Simulation summary

At the DFT-r2SCAN level, Pd$_{6}$MoTi [P6$_{3}$/mmc, hexagonal] shows an average volume per atom of 14.9 A^3/atom.

At the DFT-HSE06 level, BeCO3·H2O [Cc] shows an average volume per atom of 9.2 A^3/atom.

According to DFT-PBE, NaMgSb [P4/nmm] has an average volume per atom of 27.9 A^3/atom. As measured, it has a volume of 27.57 Å³/atom (diffraction).

At the DFT-r2SCAN level, Ni$_{3}$Mg$_{5}$Li$_{2}$O$_{10}$ [C2/m, monoclinic] shows an average volume per atom of 8.9 A^3/atom.

According to DFT-r2SCAN, Rh$_{5}$NiSc$_{2}$B$_{2}$ [P4/mbm, tetragonal] has an average volume per atom of 12.9 A^3/atom.

At the DFT-r2SCAN level, VAcNaO$_{4}$ [P4/nmm, tetragonal] shows an average volume per atom of 13.4 A^3/atom.

At the r2SCAN+U level, manganese difluoride [P-3m1, trigonal] shows an average volume per atom of 13.7 A^3/atom. In the lab, MnF2 (P42/mnm) shows a volume of 13.11 Å³/atom (diffraction).

At the r2SCAN+rVV10 level, Zr$_{2}$TeBr$_{6}$ [C2/m, monoclinic] shows an average volume per atom of 32.2 A^3/atom.